{"formula": "PaLuO4", "sg": "P4/mmm, no. 123", "case": "helium interstitial (He_{i})", "xc": "DFT-r2SCAN", "binding energy for single-He insertion [eV]": -0.92, "volume occupied by a single inserted He atom [Å³]": 2.0, "change in total magnetization of the cell upon insertion of one He atom [Bohr magnetons]": 0.00}
{"formula": "Hg2Zr3C2", "sg": "R-3m, no. 166", "xc": "DFT-r2SCAN", "formation enthalpy [eV/atom]": -0.74}
{"formula": "calcium metagermanate perovskite", "sg": "Pnma, no. 62", "xc": "r2SCANh", "magnetic moment [μB/atom]": 0.00}
{"formula": "Zn2SiS4", "sg": "I-42m, no. 121", "xc": "DFT-r2SCAN", "modulus of rigidity [GPa]": 29, "Young's modulus E [GPa]": 73}
{"formula": "Li2MnTiO4", "sg": "P4122", "xc": "r2SCANh", "computed E_g^dir [eV]": 2.63, "ρ_calc [g/cc]": 3.96, "formation energy with respect to competing phases [meV/atom]": 39}
{"formula": "Pt5Ge2", "sg": "C2/c, no. 15", "xc": "DFT-r2SCAN", "formation enthalpy [eV/atom]": -0.36}
{"formula": "Ag2GeTeO6", "sg": "R3, no. 146", "case": "start: HSE06", "xc": "G0W0@HSE06 (with r2SCAN's spin-orbit coupling added)", "lowest direct HSE06+G0W0 bandgap with SOC [eV]": 2.82, "minimum direct gap minus fundamental gap (G0W0 on HSE06, with spin-orbit coupling) [eV]": 0.03}
{"formula": "Sc4SbAs3", "sg": "Pm-3m, no. 221", "xc": "r2SCAN+rVV10", "ρ_calc [g/cc]": 5.05, "formation energy with respect to competing phases [meV/atom]": 55, "E_coh per atom [eV/atom]": 5.03, "electronic density of states at the Fermi level N(E_F) [per eV per atom]": 0.12}
{"formula": "Co3Al2Si", "sg": "P-3m1", "xc": "DFT-r2SCAN", "magnetic moment [μB/atom]": 0.25}
{"formula": "Zn2BeTe3", "sg": "Imm2", "xc": "r2SCAN+rVV10", "ρ_calc [g/cc]": 5.54, "formation energy with respect to competing phases [meV/atom]": 9, "E_coh per atom [eV/atom]": 2.96}
{"formula": "KCuGe", "sg": "P213", "case": "(110) surface", "xc": "DFT-r2SCAN", "surface energy per unit area [J/m2]": 0.52}
{"formula": "rosiaite-type strontium metaantimonate", "xc": "DFT-r2SCAN", "computed electronic band gap [eV]": 3.73, "lab value": "band gap = 5.0 eV (powder, optical)"}
{"formula": "InSbSe", "sg": "P3m1", "xc": "DFT-HSE06", "computed electronic band gap [eV]": 0.05}
{"formula": "Ir3Si4", "sg": "Pnma, no. 62", "xc": "DFT-r2SCAN", "ρ_calc [g/cc]": 11.20, "formation energy with respect to competing phases [meV/atom]": 237, "E_coh per atom [eV/atom]": 6.19, "electronic density of states at the Fermi level N(E_F) [per eV per atom]": 0.27, "lab value": "density = 11.36 g/cm³ (Rh3Si4 type, powder, X-ray density)"}
{"formula": "beta-indium monoselenide", "case": "start: HSE06, carriers: holes", "xc": "G0W0@HSE06, with spin-orbit coupling where it matters, averaged at 300 K, over all directions", "G₀W₀ mean hole effective mass m_h* [m_0]": 0.32, "lab value": "InSe (hexagonal): hole mass = 0.5 m_e (in the basal plane)"}
{"formula": "gallium(II) chloride", "sg": "Pnna, no. 52", "xc": "r2SCAN+rVV10", "formation enthalpy [eV/atom]": -1.23, "lab value": "formation enthalpy = -168.2 kcal/mol for Ga2Cl4"}
{"formula": "CaGe2O5", "sg": "Pbam", "case": "gap: HSE06, wavelength: 589, thickness: 500", "xc": "r2SCAN with independent particles and HSE06's gap, at 589 nm", "refractive index at 589 nm (for photon energies below the direct gap)": 1.88, "optical birefringence at λ = 589 nm (provided ħω is below the direct bandgap)": 0.073}
{"formula": "Al2TiSi", "sg": "I-4m2, no. 119", "xc": "DFT-r2SCAN", "K_0 [GPa]": 127}
{"formula": "W4V", "sg": "I4/mmm, no. 139", "xc": "DFT-r2SCAN", "K_0 [GPa]": 297}
{"formula": "CoTa", "sg": "Pnma, no. 62", "xc": "DFT-r2SCAN", "computed electronic band gap [eV]": 0.00}
{"formula": "Ba3Si", "sg": "Cmcm, no. 63", "xc": "r2SCAN+rVV10", "computed E_g^dir [eV]": 0.12}
{"formula": "cryolite-type sodium hexafluoroscandate", "xc": "DD-r2SCANH", "DD-r2SCANH minimum direct gap minus fundamental gap [eV]": 0.00}
{"formula": "Pt2Sm5Sb", "sg": "I4/mcm, no. 140", "xc": "DFT-r2SCAN", "modulus of rigidity [GPa]": 24, "Young's modulus E [GPa]": 65}
{"formula": "Hg2OCl2", "sg": "P-1, no. 2", "xc": "DFT-HSE06", "computed E_g^dir [eV]": 2.74, "computed electronic band gap E_g with SOC included [eV]": 2.73}